We ran LDA on TiWMoAl (space group F-43m) and found that its volume per atom is 14.9 Å^3/atom. Experimentally, unstrained Cs3Cu8Se6 (C2/m) has a volume of 22.98 Å³/atom (diffraction). We ran PET-OMat-S (machine-learned potential) on Cs3Cu8Se6 (space group C2/m) (-0.5% biaxial strain in the (001) plane) and found that its volume per atom is 22.7 Å^3/atom. As measured, unstrained Ba2CoSe2O6Cl2 (Pnnm) has a volume of 17.72 Å³/atom (293 K, diffraction). We ran MACE-MPA-0 (machine-learned potential) on Ba₂CoSe₂O₆Cl₂ (space group Pnnm) (-1% uniaxial strain along [010]) and found that its volume per atom is 18.6 Å^3/atom. In the lab, unstrained Ba3SrNb2O9 (P63/mmc) shows a volume of 16.33 Å³/atom (diffraction). When Ba₃SrNb₂O₉ (space group P-3m1) (+3% biaxial strain in the (0001) plane) is calculated with PET-MAD-S 1.6 (machine-learned potential), the volume per atom is 16.0 Å^3/atom. When chalcopyrite CdSnAs₂ is calculated with PBE, the volume per atom is 29.3 Å^3/atom. We ran r²SCAN on FePt₂Ni (space group P4/mmm) and found that its volume per atom is 13.5 Å^3/atom. We ran LDA+U on Ba2TiSnO6 (space group P4/mmm) and found that its volume per atom is 12.9 Å^3/atom. We ran MACE-MPA-0 (machine-learned potential) on Mg₄Zn₃O₇ (space group R-3m) (R-3m order with 43% unlike pairs) and found that its volume per atom is 9.9 Å^3/atom. We ran PBE on ordered Hf₀.₆Zr₀.₄N (space group R-3m) (-1% biaxial strain in the (0001) plane) and found that its volume per atom is 11.7 Å^3/atom. We ran PBEsol on YAlN₂ (space group C2) and found that its volume per atom is 13.7 Å^3/atom. When CuHg3S4 (space group Pmm2) is calculated with PBEsol, the volume per atom is 22.9 Å^3/atom. In the lab, MgB2 (P6/mmm) shows a volume of 9.68 Å³/atom (diffraction). When hexagonal MgB₂ is calculated with r²SCAN, the volume per atom is 9.5 Å^3/atom. Experiment gives unstrained Sb2O3 (Fd-3m) a volume of 17.17 Å³/atom (diffraction). We ran MACE-MPA-0+D3(BJ) (machine-learned potential) on Sb2O3 (space group Fd-3m) (+0.5% biaxial strain in the (001) plane) and found that its volume per atom is 17.7 Å^3/atom. We ran rev-vdW-DF2 on SnPbO2 (space group Cmc21) (+3% biaxial strain in the (001) plane) and found that its volume per atom is 18.8 Å^3/atom. In experiments on WO3 (P4/ncc), the volume is 13.74 Å³/atom (diffraction). When tetragonal WO₃ (space group P4/ncc) is calculated with PBE, the volume per atom is 14.2 Å^3/atom. Experimentally, MgGeO3 (C2/c) has a volume of 10.88 Å³/atom (293 K, diffraction). We ran SevenNet-l3i5+D3(BJ) (machine-learned potential) on clinopyroxene MgGeO₃ (space group C2/c) and found that its volume per atom is 11.0 Å^3/atom. When TaW₂ (space group Fmmm) (-2% uniaxial strain along [100]) is calculated with PBEsol, the volume per atom is 16.1 Å^3/atom. Experiment gives unstrained ZrPdSn (F-43m) a volume of 21.05 Å³/atom (diffraction). When half-Heusler ZrPdSn (+1.5% biaxial strain in the (111) plane) is calculated with PBEsol, the volume per atom is 21.3 Å^3/atom. When Cs₂SnF₆ (space group Fm-3m) is calculated with r²SCAN, the volume per atom is 21.4 Å^3/atom. Experiment gives NaPb (I41/acd) a volume of 31.04 Å³/atom (diffraction). When NaPb (space group Pm-3m) is calculated with PBE, the volume per atom is 28.5 Å^3/atom. We ran PET-OMat-S+D3(BJ) (machine-learned potential) on MoSeTe (space group P3m1) (+1.5% biaxial strain in the (0001) plane) and found that its volume per atom is 22.4 Å^3/atom. Experiment gives unstrained WS2 (P63/mmc) a volume of 17.68 Å³/atom (diffraction). We ran vdW-DF-cx on WS2 (space group P63/mmc) (+2% biaxial strain in the (0001) plane) and found that its volume per atom is 18.3 Å^3/atom. We ran MACE-MPA-0+D3(BJ) (machine-learned potential) on In₂AlP₃ (space group Cc) and found that its volume per atom is 23.9 Å^3/atom. We ran PBE on YBi₂ (space group Cmce) and found that its volume per atom is 30.8 Å^3/atom. We ran PBE on MgCdCo₄O₈ (space group F-43m) and found that its volume per atom is 10.3 Å^3/atom. We ran rigid-ion Morse (force field) on SnSi3O8 (space group P2/m) (-0.75% uniaxial strain along [001]) and found that its volume per atom is 9.2 Å^3/atom. When FeNi (P4/mmm) is measured, the volume is 11.49 Å³/atom (diffraction). When FeNi (space group R-3m) is calculated with PBEsol, the volume per atom is 10.8 Å^3/atom. We ran GFN1-xTB (tight binding) on ordered Sn₀.₂₅Ge₀.₃₇₅Si₀.₃₇₅ (space group Cm) and found that its volume per atom is 25.0 Å^3/atom. We ran PBEsol on NaCd (space group Pmmn) (-1.2% uniaxial strain along [100]) and found that its volume per atom is 23.9 Å^3/atom. When CuPt-ordered GaP₀.₅As₀.₅ (space group R3m) is calculated with PBE, the volume per atom is 22.2 Å^3/atom. We ran SevenNet-0 (machine-learned potential) on PtNiAgCu5 (space group Pmm2) (-0.75% uniaxial strain along [001]) and found that its volume per atom is 12.9 Å^3/atom. When In2GaAlN4 (space group I-4) is calculated with MACE-MPA-0 (machine-learned potential), the volume per atom is 13.3 Å^3/atom.